rigid-ion Morse (force field) run on GeSiO4 [Cmmm], applied [010]–[100] shear of +4.5% finished: energy relative to the unstrained cell = 8.225 meV/atom, shear stress = 6.544 GPa
PET-MAD-S 1.6 (machine-learned potential) run on As [Pm-3m] finished: bulk modulus = 73 GPa; vs lab value: As (R-3m): bulk modulus 59 GPa
PBEsol run on lanthanum dititanate pyrochlore, +2% biaxial strain in (001), no Poisson relaxation (remark: without LO-TO splitting) finished: top optical phonon = 680 cm-1
PET-MAD-S 1.6 (machine-learned potential) run on LiMgPtSn [F-43m] finished: lowest optical phonon at the zone centre (negative if imaginary) = 118.2 cm⁻¹
PBE run on KNaNiF4 [Fmm2] finished: energy of formation = -2.31 eV/atom
optB88-vdW run on WMoGe2Si2 [Cm], +2.4% biaxial strain in (010), no Poisson relaxation finished: density of states within about 0.2 eV of the Fermi level = 0.198 states/eV per atom
r²SCAN run on Mn3PtNi2Sb3 [P3m1] finished: density of states within about 0.2 eV of the Fermi level = 0.271 states/eV per atom, spin polarisation near the Fermi level = 55.72 %, largest spin moment on one atom = 3.894 μB
r2SCAN+SOC run on cubic rhenium(VI) oxide finished: volume = 13.1 Å³/atom; vs lab value: volume 13.02 Å³/atom (diffraction)
LDA run on Sc2InN3 [P-3m1] finished: computed smallest direct gap = 2.021 eV
r²SCAN run on LiMo2O4 [Fd-3m] finished: density of states within about 0.4 eV of the Fermi level = 0.455 states/eV per atom
LDA run on GeSiC2 [P-4m2] finished: energy of formation = 0.07 eV/atom
B3LYP run on In6NAs5 [P3m1] (remark: doubtful: the run may have ended in a false, metastable or unconverged electronic or spin state) finished: computed smallest direct gap = 0.465 eV
PBE+D3(BJ) run on TaW3S8 [P-6m2] finished: energy of formation = -1.01 eV/atom
LDA run on Sr2TiMnS6 [Fm-3m] finished: density = 4.040 g/cm³, mean distance to the nearest neighbour = 2.455 Å, lattice constant a = 9.179 Å, mean distance from the S site to its 2 nearest neighbours = 2.295 Å
PBEsol run on Lu2ScAlO6 [I4/m], external pressure of 4 GPa (remark: doubtful) finished: hole mass (harmonic mean over directions) = 1.322 m_e
Stillinger-Weber (force field) run on Zn6Se5Te [R3] finished: shear modulus (Hill average) = 31.93 GPa, Young's modulus (Hill average) = 83.17 GPa, elastic constant C11 = 115.1 GPa, elastic constant C12 = 50.27 GPa, elastic constant C13 = 45.18 GPa, elastic constant C33 = 119.5 GPa
PBE+D3(BJ) run on TaW2MoS8 [P3m1], +3% strain applied along the [1-100] axis finished: density of states within about 0.4 eV of the Fermi level = 0.174 states/eV per atom, energy relative to the unstrained cell = 10.15 meV/atom, uniaxial stress, positive in tension = 6.085 GPa
LDA run on WMoO5 [Amm2], +2.4% biaxial strain parallel to (001) finished: volume = 13.3 Å³/atom
PET-OMAD-S (machine-learned potential) run on niobium(IV) selenide (NbSe2), isolated sheet, -1% uniaxial strain along the shortest lattice vector finished: energy relative to the unstrained cell = 0.566 meV/atom, uniaxial stress, positive in tension = -0.562 N/m
rev-vdW-DF2 run on GeBi3SbTe7 [P3m1] finished: computed band gap = 0.32 eV
mBJ run on MgZnO2 [R-3m], -1% uniaxial strain along [1-100] finished: computed band gap = 4.54 eV; vs lab value: Mg0.5Zn0.5O (alloy): band gap 4.5 eV (film)
SevenNet-l3i5 (machine-learned potential) run on PbCd2S3 [Cc], -1.2% uniaxial strain along [010] finished: energy relative to the unstrained cell = 0.151 meV/atom, uniaxial stress, positive in tension = -0.132 GPa
PBEsol run on AuLi2Cl3 [Cmcm] finished: energy of formation = -1.24 eV/atom
PET-MAD-S 1.6 (machine-learned potential) run on B3As2Sb [Cc] finished: energy of formation = 0.06 eV/atom
PBEsol run on Pb2LaVO6 [Pmm2] (remark: doubtful) finished: hole mass (harmonic mean over directions) = 0.731 m_e
rev-vdW-DF2 run on Zr2STe3 [P-3m1], in the Mo2STe3 lattice (remark: doubtful) finished: density of states within about 0.4 eV of the Fermi level = 0.891 states/eV per atom
rSCAN run on TiNbN2 [C2/m], +1.5% strain applied along the [010] axis finished: volume = 10.3 Å³/atom
RPBE run on ScGa2AlO6 [Cm] finished: mean electron mass = 0.37 m_e
PBEsol run on In2AlP2Sb [Imm2], +1.5% biaxial strain in (100), no Poisson relaxation (remark: without LO-TO splitting) finished: top optical phonon = 358 cm-1
r2SCAN+rVV10 run on WMo3Se8 [Pmm2], +1.5% biaxial strain parallel to (010) finished: longest distance from W to its first shell of neighbours = 2.544 Å
MACE-MPA-0 (machine-learned potential) run on Li2Ta2P3Cl3 [Amm2] (remark: doubtful: it relaxed to a cell whose proportions differ from the given one's by over 8%) finished: shear modulus (Hill average) = 11.97 GPa, Young's modulus (Hill average) = 33.31 GPa
PBEsol run on YSc2GaN4 [I4/mmm] finished: bulk modulus = 195 GPa